- trigonal SnSSe in P3m1, +2.4% uniaxial strain along [1-100]: PBE0@PBE theoretical bandgap 1.82 eV [observed: SnSSe (alloy, P-3m1): band gap = 1.59 eV (nanostructure, diffuse reflectance)]
- WS2, sheet, +2% biaxial strain in its plane: SevenNet-0+D3(BJ) (machine-learned potential) lowest ω_opt(Γ) (< 0 if imaginary) 208.6 cm⁻¹
- HfTaC2 in R-3m, -1.5% biaxial strain in the (0001) plane, other dimensions held: MACE-MPA-0 (machine-learned potential) energy difference ΔE with respect to the unstrained lattice 13.62 meV per atom, average of the two in-plane principal stresses (tension taken as positive) -12.76 GPa
- trigonal In2Ge2O5 in P-3m1: HSE06@PBE theoretical minimum direct band gap 1.309 eV
- WC-type molybdenum mononitride: LDA DOS near EF (about ±0.2 eV) 0.534 states/eV per atom, average Fermi velocity 6.376 10⁵ m/s
- hexagonal YNbSe2Te2 in P-6m2, at 8 GPa: r2SCAN+D3(BJ) volumetric change -13.24 %
- Fe2PtPd in I4/mmm: PET-OMat-S (machine-learned potential) (remark: without LO-TO splitting) highest Γ-point phonon frequency 227 cm⁻¹
- monoclinic Pb2TeO5 in C2/c: SevenNet-0 (machine-learned potential) formation energy per atom -1.18 eV per atom
- PtCuIn in F-43m: PBEsol volume per atom 17.3 Å^3/atom
- orthorhombic CdSb2 in Pna21: vdW-DF-C09 theoretical bandgap 0.66 eV
- rhombohedral Ge9Si in R3m: r²SCAN (remark: doubtful: it includes the strain energy of another functional's geometry) formation energy per atom 0.02 eV per atom
- cubic tungsten trisulfide in Pm-3m, at 3 GPa: GFN1-xTB (tight binding) DOS near EF (about ±0.4 eV) 0.408 states/eV per atom, enthalpy relative to the P4/nmm phase 9.42 meV per atom
- monoclinic LiAsI4 in C2/m: r2SCAN+D3(BJ) hole eff. mass (directional harmonic avg.) 0.889 m0, GH 9.82 GPa, Hill-averaged Young's modulus 24.51 GPa, Poisson's ratio (Voigt–Reuss–Hill average) 0.249
- PbTi2SnO6 in P4/mmm: r²SCAN theoretical minimum direct band gap 1.513 eV
- HfZrSe2Te2, nanosheet: PBE E_vac − EF 4.94 eV
- orthorhombic Sn2CGe in Pmn21: PET-OMAD-S (machine-learned potential) θD^el 299.6 K